Within MACE-MPA-0 (machine-learned potential), YScO3 in Cm is found to have a ΔEf of -3.58 eV/atom.
Within PET-OMat-S (machine-learned potential), B2 MnNi in Pm-3m (at p = 16 GPa) is found to have a volume of 10.5 Å3/atom. Measurements on MnNi (Pm-3m) at ambient pressure find a volume of 13.23 Å³/atom (diffraction).
CsGaF4 in I-4m2 was studied in SevenNet-l3i5 (machine-learned potential), where its bulk modulus B0 equals 13 GPa.
Within DFT-PBE, Hg5CdS6 in Pm is found to have a mean S-site bond distance (CN = 4) of 2.590 Å.
Within DFT-PBEsol, LuInSi2O7 in C2 is found to have an arithmetic mean of the Voigt and Reuss shear moduli of 63.02 GPa, an isotropic Young's modulus in the Voigt–Reuss–Hill (VRH) scheme of 166.4 GPa, a Hill-averaged Poisson ratio of 0.320, a polycrystalline longitudinal sound velocity of 6.501 km s⁻¹ and a polycrystalline transverse sound velocity of 3.343 km s⁻¹.
Within DFT-PBE, rock salt lanthanum monoantimonide is found to have a volume of 35.1 Å3/atom. In experiments on LaSb (Fm-3m), the volume is 34.35 Å³/atom (diffraction).
Within GW (G₀W₀@PBE), BaCl2 (barium dichloride) in P-62m is found to have a theoretical energy gap of 6.74 eV.
Within LAK, Al2NiCo in Pm (remark: doubtful: it includes the strain energy of another functional's geometry) is found to have a ΔEf of -0.21 eV/atom.
Within PET-MAD-S 1.6 (machine-learned potential), MoW2O9 in Cmmm is found to have a bulk modulus B0 of 167 GPa.
Within MACE-MPA-0 (machine-learned potential), ZrHfPb2O6 in R3m (+1% uniaxial deformation along [11-20], cell otherwise fixed) is found to have a strain energy of 1.074 meV per atom and a σ_uniaxial (tensile > 0) of 2.252 GPa.
Within RPBE, AlScN2 in Cm is found to have an average electron effective mass of 0.61 m_e.
Within DFT-r2SCAN, cubic NbBaO3 is found to have a bulk modulus B0 of 185 GPa.
Ga2InPAs2 in Imm2 was studied in PET-OMat-S (machine-learned potential), where its ΔEf equals -0.31 eV/atom.
Within DFT-PBE, Co3Tb2Li9As7 in P-6 is found to have an a of 9.855 Å and a c lattice constant of 3.842 Å.
IrTaSi2 in Pmn21 (-3% equibiaxial strain in (001)) was studied in PET-OMat-S (machine-learned potential), where its strain energy equals 28.71 meV per atom and its average in-plane normal stress (+ tensile, − compressive) equals -10.66 GPa.
Within HSE06@PBE, Sn2S3Se in Imm2 (+1.5% equibiaxial strain in (001)) is found to have a theoretical direct gap Eg,dir of 1.516 eV.
Cu2AuAsS4 in P-42m was studied in PET-MAD-S 1.6 (machine-learned potential) (remark: without LO-TO splitting), where its highest Γ-point phonon frequency equals 316 cm-1.
Within DFT-PBE, zircon-type lutetium(III) phosphate is found to have a volume of 11.9 Å3/atom. In experiments on it, the volume is 11.45 Å³/atom (diffraction).
Within rigid-ion Morse (force field), GeSiO4 in Pmn21 (strained +3% in shear between [001] and [100]) is found to have a strain energy of 3.410 meV per atom and a shear stress component of 4.124 GPa.
Within GFN1-xTB (tight binding), WSSe in P-3m1 is found to have a theoretical direct gap Eg,dir of 2.068 eV. As measured, WSSe (alloy, P63/mmc) has an optical gap of 1.77 eV (1 layer, micro-photoluminescence peak).
ZrGeSi4N8 in Pm (-1.2% equibiaxial strain in (001)) was studied in MACE-MPA-0 (machine-learned potential), where its strain energy equals 3.188 meV per atom and its average in-plane normal stress (+ tensile, − compressive) equals -3.644 GPa.
Ni11Ge2Se4 in P4mm (-1.2% equibiaxial strain in (001)) was studied in rev-vdW-DF2, where its strain perpendicular to the (001) plane equals 1.151 %.
SnSi3Ge4 in I-42m was studied in GFN1-xTB (tight binding) (remark: without LO-TO splitting), where its highest Γ-point phonon frequency equals 353 cm-1.
Within DFT-PBE, Al3Sc4N7 in Immm (+2.4% equibiaxial strain in (001)) is found to have a theoretical energy gap of 0.52 eV.